Computed values

Task: estimate the GGA-PBEsol result for cubic BiCrO<sub>3</sub> in Pm-3m (on the lattice of TiBiO3).
Answer: density of states within about 0.2 eV of the Fermi level 0.217 states/eV per atom, spin polarisation near the Fermi level 70.79 % and largest spin moment on one atom 2.345 μB
In the lab, unstrained BiCrO3 (C2/c) shows an ordered moment of 2.55 μB (for Cr, by neutron diffraction).

Task: estimate the optB86b-vdW result for orthorhombic V<sub>3</sub>C in Cmcm.
Answer: density of states within about 0.2 eV of the Fermi level 0.543 states/eV per atom

Q: What does rev-vdW-DF2 give for trigonal Sn<sub>2</sub>TiY<sub>3</sub>N<sub>2</sub> in P3m1?
A: The density of states within about 0.2 eV of the Fermi level is 0.470 states/eV per atom.

Task: estimate the LDA+U+SOC result for rhombohedral MnSrO<sub>3</sub> in R-3c (remark: not the ground state).
Answer: density of states within about 0.2 eV of the Fermi level 0.243 states/eV per atom, largest spin moment on one atom 2.905 μB and largest orbital moment on one atom, in size 0.030 μB
In experiments on MnSrO3 (cubic, Pm-3m), the ordered moment is 2.6 μB (for Mn, 77 K).

Task: estimate the vdW-DF3-opt2 result for 2H-TaS<sub>2</sub> in P6<sub>3</sub>/mmc.
Answer: density of states within about 0.2 eV of the Fermi level 0.795 states/eV per atom

Task: estimate the HSE result for UCr2 in Fd-3m.
Answer: density of states within about 0.2 eV of the Fermi level 1.090 states/eV per atom

Task: estimate the LDA result for orthorhombic Ag<sub>2</sub>Co<sub>5</sub>Ir in Amm2 (+1% uniaxial strain along [001]).
Answer: density of states within about 0.2 eV of the Fermi level 1.402 states/eV per atom, spin polarisation near the Fermi level -69.54 % and largest spin moment on one atom 1.755 μB

Q: What does rev-vdW-DF2 give for trigonal SnHf<sub>2</sub>S<sub>5</sub>Te in P3m1 (+4.5% biaxial strain in the (0001) plane)?
A: The density of states within about 0.2 eV of the Fermi level is 0.095 states/eV per atom, the energy relative to the unstrained cell is 35.29 meV/atom and the mean in-plane stress, positive in tension is 5.242 GPa.

Task: estimate the r²SCAN result for cubic CoRu<sub>7</sub> in Fm-3m (+1.6% biaxial strain in the (001) plane).
Answer: density of states within about 0.2 eV of the Fermi level 1.055 states/eV per atom, energy relative to the unstrained cell 11.14 meV/atom and mean in-plane stress, positive in tension 8.171 GPa

Task: estimate the LDA result for B11 TiAu in P4/nmm (-0.8% uniaxial strain along [001]).
Answer: density of states within about 0.2 eV of the Fermi level 0.504 states/eV per atom, mean Fermi velocity 4.048 10⁵ m/s, energy relative to the unstrained cell 0.519 meV/atom and uniaxial stress, positive in tension -1.081 GPa

Q: What does r²SCAN give for tetragonal NiTaGe in P4/nmm?
A: The density of states within about 0.2 eV of the Fermi level is 0.755 states/eV per atom.

Q: What does vdW-DF3-opt1 give for rhombohedral Cu<sub>2</sub>Au<sub>3</sub> in R-3m?
A: The density of states within about 0.2 eV of the Fermi level is 0.295 states/eV per atom.